First-principles data

## La2CoCrO6 (R-3)
PBEsol+U results
largest spin moment on one atom: 2.525 μB

## NiMoO4 (Cmcm), spins parallel
Hartree-Fock results
largest spin moment on one atom: 1.869 μB
lab value: NiMoO4 (C2/m): ordered moment = 1.62 μB (for Ni, 1.5 K, neutron powder diffraction)

## PuCl3 (P63/m)
DFT (r2SCAN) results
largest spin moment on one atom: 5.004 μB

## C10H14FeN4O12 (P-1), at 8 GPa
PBEsol+SOC results
largest spin moment on one atom: 3.674 μB
largest orbital moment on one atom, in size: 0.088 μB

## Fe2Mg2OTe3 (P-4m2), spins up-down-up-down
DFT-PBEsol results
largest spin moment on one atom: 2.759 μB
energy relative to the parallel start: -172.2 meV per Fe atom
density of states within about 0.4 eV of the Fermi level: 0.807 states/eV per atom

## MgV2P2O10 (C2/m), +1% uniaxial strain along [010]
DFT (r2SCAN) results
largest spin moment on one atom: 1.045 μB
energy relative to the unstrained cell: 0.857 meV/atom
uniaxial stress, positive in tension: 2.733 GPa

## TlCrF6 (R-3)
hybrid DFT (HSE06) results
largest spin moment on one atom: 2.562 μB

## Sr2RuFeO6 (C2/m), -0.5% uniaxial strain along [100]
BEEF-vdW results
remark: doubtful: the result may owe much to the strain of another method's geometry
largest spin moment on one atom: 3.718 μB